Task: estimate the r2SCAN+D4 result for cristobalite-type PNO (I2₁2₁2₁).
Answer: static εr 6

Q: What does r2SCAN give for Cs₂NaTaTe₄ (I4̄2m)?
A: The static εr is 8.

When H2MgO2 (brucite, P-3m1) is measured, the static permittivity is 8.9.
Q: What does r2SCAN+D3(BJ)-ATM give for H2MgO2 (Cm)?
A: The static εr is 6.

Task: estimate the r2SCAN result for MgCdZnS3 (R3m) (+1% uniaxial strain along [11-20]).
Answer: static εr 8

Experimentally, unstrained MgSiN2 (Pna21) has a static permittivity of 9.5 (powder).
Q: What does PBEsol give for orthorhombic MgSiN2 (Pna21) (-2.4% uniaxial strain along [100])?
A: The static εr is 9.

In experiments on MgS (rock salt, Fm-3m), the static permittivity is 11.
Task: estimate the r2SCAN result for NiAs-type magnesium monosulfide.
Answer: static εr 13

Task: estimate the r2SCAN result for TlTeS (P1) (+1.5% biaxial strain in the (001) plane) (remark: doubtful).
Answer: static εr 23

Q: What does N12 give for NaGeAs (R3m) (remark: doubtful)?
A: The static εr is 16.

Task: estimate the PBEsol result for CsLi₂F₃ (I4/mmm).
Answer: static εr 12

Task: estimate the r2SCAN result for NiAs-type MgSe (P63/mmc).
Answer: static εr 15

Q: What does r2SCAN give for Li₂Ga₂SeTe₃ (C2)?
A: The static εr is 9.

Q: What does PBEsol give for Sr₂ZnTe₂F₂ (P4̄m2) ((100)-plane biaxial strain: +2.4%)?
A: The static εr is 14.

Task: estimate the r2SCAN result for Na2SrSnI6 (R3).
Answer: static εr 11

Task: estimate the PBEsol result for Pb₂H₂O₂ClBr (P3m1).
Answer: static εr 18

Q: What does r2SCAN give for Cs₅H₃F₂ (C2/m) ((001)-plane biaxial strain: +1.2%)?
A: The static εr is 9.

Measurements on CdSe (wurtzite, P63mc) find a static permittivity of 10.6 (300 K).
Task: estimate the GAM result for cadmium(II) selenide (P4₂/mnm) (remark: doubtful).
Answer: static εr 12